Computed values

| formula | symmetry | system | method | remark | result | lab value |
|---|---|---|---|---|---|---|
| BaMgAu2Ga | I-4m2 | Cd substituting for Au, 1 in 10 | rMS-RPBEl | - | mean density of states in a window of roughly ±0.4 eV centred on EF 0.539 states/eV per atom | - |
| NiLaCa2Ba | P4/mmm | neutral Ca antisite on the La site (Ca_La), 30 atoms per supercell, pure elements as reference | PET-OMAD-S (machine-learned potential) | - | defect formation energy 0.10 eV | - |
| RhKSe2 | R-3m | (11-20) facet, 5.8-Å-thick slab | TASK | - | computed bandgap energy 0.00 eV | - |
| ordered Mg0.75Zn0.25O | P-43m | Cl atom occupying an O lattice site (Cl_O), 1-in-16 replacement | r2SCAN+D3(BJ) | doubtful: it includes the strain energy of another functional's geometry | substitution energy 4.01 eV | - |
| ordered Zr0.5Ti0.5Te2 | P2/m | In atom occupying a Zr lattice site (In_Zr), 1-in-4 replacement | DFT-LDA | - | mean density of states in a window of roughly ±0.4 eV centred on EF 0.479 states/eV per atom | - |
| FeTlS2 | C2/m | neutral S vacancy defect (Vac_S) (site 1 of 2), calculated in a cell of 32 atoms | r2SCAN+rVV10 | doubtful: the cells may be in different spin or electronic states, so their differences needn't come from the stated change | mean density of states in a window of roughly ±0.4 eV centred on EF 0.382 states/eV per atom | - |
| ordered Sr2Pd3ZnAl3.5Ga0.5 | I-42m | - | PET-OMat-S (machine-learned potential) | - | V/N 20.7 A^3/atom | - |
| kesterite-type SnZnCu2Se4 | - | - | HSE06 hybrid DFT | doubtful | computed largest Eg near the Fermi energy 0.802 eV | band gap = 0.95 eV (tetragonal (kesterite or stannite), 300 K, spectroscopic ellipsometry) |